First-principles data

Calculations on La3Ga5O12 (Ia-3d) with MPB, on r²SCAN with the gap of HSE06 yield a shortest wavelength with anomalous dispersion in a waveguide of 576 nm.
Calculations on Ag2Al2Te3Se (C2) with derived from AMSET without the carriers' screening of phonons (r²SCAN's bands fitted to HSE06's, with spin-orbit coupling), and from the phonons' Boltzmann equation (r²SCAN+rVV10) yield a dimensionless figure of merit at 600 K, optimised over electron concentration, with the phonon thermal conductivity scaled from 300 K of 0.52.
With r²SCAN, we obtain for SrNi3Ga2 (P6/mmm) a V/N of 15.6 Å³ per atom.
Calculations on Sc3GaO6 (R-3) with a photodiode's simulation (drift-diffusion, with HSE06's gap and carriers and r²SCAN's spectrum) (remark: for evenly absorbed light, since the calculation absorbs none) yield a photodiode saturation current density of 2675.7 A/cm².
Calculations on Y5Co19P12 (P-62m) with r²SCAN yield a net magnetic moment μ of 0.25 μB/atom.
Calculations on La2ZnNiO6 (R-3) with r²SCAN yield a D_calc of 7.19 g cm⁻³, a ΔE vs. competing phases of -34 meV per atom and an energy of cohesion of 5.65 eV/atom.
Calculations on the Ca4RuO6(21-31) surface (R-3c) with r²SCAN yield a specific surface energy of 1.26 J/m^2.
Calculations on Pd2CuCd (P4/mmm) with r²SCAN yield a bulk modulus K of 148 GPa.
Measurements on ZrGeTe4 (Cmc21) find a volume of 29.04 Å³/atom (150 K, diffraction). Calculations on ZrGeTe4 (Cmc21) with vdW-DF3-opt2 yield a V/N of 29.3 Å³ per atom.
With r²SCANh, we obtain for YTiSbO6 (P312) (remark: without LO-TO splitting) a maximum zone-center phonon frequency (no LO-TO splitting) of 705 cm^-1.
With r²SCAN, we obtain for NdCu3Fe4O12 (Im-3) (remark: 4f moments left out) a net magnetic moment μ of 0.70 μB/atom.
With r²SCAN, we obtain for Ti4ZnBi2 (I4/mcm) a V/N of 20.2 Å³ per atom.